First-principles data

spline MEAM (force field) predicts that open-framework Si (Si24) (-2.25% biaxial strain in (001), no Poisson relaxation) (remark: without LO-TO splitting) has an ω_max(Γ) of 638 cm^-1. In the lab, unstrained Si (Fd-3m) shows a highest zone-centre phonon of 520 cm⁻¹ (Raman scattering). EAM (force field) gives Bh CoPt in P-6m2 (remark: without LO-TO splitting) an ω_max(Γ) of 269 cm^-1. DFT-PBE gives CdZnSSe in R3m (remark: without LO-TO splitting) an ω_max(Γ) of 262 cm^-1. DFT-PBE gives a sheet of PtS2 (+4.8% biaxial strain in its plane) (remark: without LO-TO splitting) an ω_max(Γ) of 310 cm^-1. DFT-PBE gives Y2ScInN4 in I4/mmm ((110)-plane biaxial strain: +1%) (remark: without LO-TO splitting) an ω_max(Γ) of 478 cm^-1. MACE-MPA-0 (machine-learned potential) predicts that In4Al2As3Sb3 in C2 (remark: without LO-TO splitting) has an ω_max(Γ) of 315 cm^-1. DFT-PBE predicts that PbZrO3 in Pm-3m (with the lattice vectors of PbTiO3) (remark: without LO-TO splitting) has an ω_max(Γ) of 756 cm^-1. Stillinger-Weber (force field) gives CdHgZnS3 in P3m1 (remark: without LO-TO splitting) an ω_max(Γ) of 445 cm^-1. MACE-MPA-0 (machine-learned potential) predicts that cubic perovskite BaZrO3 ((001)-plane biaxial strain: +4.5%) (remark: without LO-TO splitting) has an ω_max(Γ) of 505 cm^-1. Experimentally, unstrained BaZrO3 (cubic perovskite, Pm-3m) has a highest zone-centre phonon of 516 cm⁻¹ (single crystal, infrared reflectivity with Kramers-Kronig analysis). SevenNet-0+D3(BJ) (machine-learned potential) gives SnSi3O8 in P3 (remark: without LO-TO splitting) an ω_max(Γ) of 1189 cm^-1. DFT (LDA) gives In2AlBi3 in P3m1 (remark: without LO-TO splitting) an ω_max(Γ) of 281 cm^-1. DFT-PBEsol predicts that CdZnO2 in P3m1 ((0001)-plane biaxial strain: -2.25%) (remark: without LO-TO splitting) has an ω_max(Γ) of 558 cm^-1. MACE-MPA-0 (machine-learned potential) gives AuFeC2O6 in R-3 (remark: not the ground state; doubtful: it relaxed to a cell whose proportions differ from the given one's by over 8%; without LO-TO splitting) an ω_max(Γ) of 1282 cm^-1. SevenNet-0 (machine-learned potential) predicts that Sn2SiGeS8 in Pmmm (remark: doubtful: it relaxed to a cell whose proportions differ from the given one's by over 8%; without LO-TO splitting) has an ω_max(Γ) of 511 cm^-1. DFT-PBEsol gives Al3P2As in P3m1 (remark: without LO-TO splitting) an ω_max(Γ) of 434 cm^-1. DFT-PBE predicts that CsCl-type NiAl ((001)-plane biaxial strain: +0.5%) (remark: without LO-TO splitting) has an ω_max(Γ) of 289 cm^-1. PET-OMat-S (machine-learned potential) gives IrMoO5 in Amm2 (remark: without LO-TO splitting) an ω_max(Γ) of 826 cm^-1. MACE-MPA-0+D3(BJ) (machine-learned potential) predicts that SrPbZr2O6 in Amm2 (remark: without LO-TO splitting) has an ω_max(Γ) of 742 cm^-1. DFT-PBEsol predicts that HfGeSi2O8 in Pm (remark: without LO-TO splitting) has an ω_max(Γ) of 880 cm^-1. PET-OMAD-S (machine-learned potential) gives YSc2GaN4 in R3m (remark: without LO-TO splitting) an ω_max(Γ) of 644 cm^-1. DFT-PBEsol predicts that Cd3Se2Te in P3m1 (+3% biaxial strain in the (0001) plane) (remark: without LO-TO splitting) has an ω_max(Γ) of 183 cm^-1. DFT-r2SCAN predicts that HfSe in P-6m2 (with the lattice vectors of HfS) (remark: without LO-TO splitting) has an ω_max(Γ) of 275 cm^-1. PET-OMat-S (machine-learned potential) gives a 2D sheet of CaH2O2 (strained -1.5% along both in-plane axes) (remark: without LO-TO splitting) an ω_max(Γ) of 3810 cm^-1. PET-MAD-S 1.6 (machine-learned potential) gives SrAgSi3 in I4mm (remark: without LO-TO splitting) an ω_max(Γ) of 350 cm^-1.